Calculated properties

When Ga2PbTe4 (C2/m) is calculated with HSE12s, the volume is 34.9 Å³ per atom. We ran SG4 on CaO3SSr3 (Pm-3m) and found that its volume is 19.3 Å³ per atom. We ran PET-OMat-S (machine-learned potential) on S2SeTeZn4 (Cm) (+1.2% uniaxial strain parallel to [100]) and found that its volume is 23.4 Å³ per atom. When Cu2LaMg (Fm-3m) ((111)-plane biaxial strain: +2.4%) is calculated with HSE06, the volume is 21.3 Å³ per atom. We ran HSE06 on CMoN5Ta5 (P3m1) and found that its volume is 10.7 Å³ per atom. We ran HSE06 on CoCu2Ni3 (P2/m) (remark: doubtful) and found that its volume is 11.9 Å³ per atom. We ran PBEsol on MgP3SbSn2Zn (P1) and found that its volume is 25.5 Å³ per atom. When tetragonal yttrium dicarbide (I4/mmm) (+2% uniaxial strain parallel to [110]) is calculated with HISS, the volume is 14.0 Å³ per atom. Experimentally, unstrained YC2 (I4/mmm) has a volume of 13.95 Å³/atom (diffraction). We ran r²SCAN+rVV10 on Cs2F5KOZr (I4mm) and found that its volume is 19.6 Å³ per atom. When Cd6SSe7Zn2 (P3m1) ((0001)-plane biaxial strain: +3%) is calculated with r²SCAN, the volume is 27.8 Å³ per atom. We ran PET-MAD-S 1.6 (machine-learned potential) on MgCdHg3S5 (R3m) (-1.5% biaxial strain in the (10-10) plane) and found that its volume is 25.0 Å³ per atom. We ran PET-OMat-S+D3(BJ) (machine-learned potential) on Br2GeY2 (R-3m) and found that its volume is 28.1 Å³ per atom. We ran PET-OMat-S (machine-learned potential) on Cu2In2Sr (I4/mmm) and found that its volume is 22.6 Å³ per atom. When MnRuRhGe (F-43m) is calculated with MACE-MPA-0 (machine-learned potential), the volume is 13.9 Å³ per atom. When BrCsF2 (R-3m) is calculated with r²SCAN-L, the volume is 30.8 Å³ per atom. When CdMgS2 (R3m) is calculated with PBEsol+D3(BJ), the volume is 23.3 Å³ per atom. When N3Nb2Ta (P31m) is calculated with r²SCAN+SOC, the volume is 13.1 Å³ per atom. We ran r²SCAN+SOC on Ba4N2FBr (R-3m) and found that its volume is 26.0 Å³ per atom. When Al2BP3 (I-4m2) is calculated with PET-OMat-S (machine-learned potential), the volume is 17.6 Å³ per atom. We ran PBEsol on CdSSe2Zn2 (Cm) (+2% uniaxial strain parallel to [100]) and found that its volume is 23.2 Å³ per atom. We ran r²SCAN-L on NbNi3 (Pm-3n) and found that its volume is 12.5 Å³ per atom. Experimentally, NbNi3 (Pmmn) has a volume of 12.32 Å³/atom (diffraction). We ran vdW-DF3-opt2 on Ca2O4Pd (Cmmm) and found that its volume is 14.3 Å³ per atom. We ran r²SCAN on RaSSrTe (R3m) and found that its volume is 36.9 Å³ per atom. When As3Ga2In2Sb (Fmm2) is calculated with PBEsol, the volume is 26.8 Å³ per atom.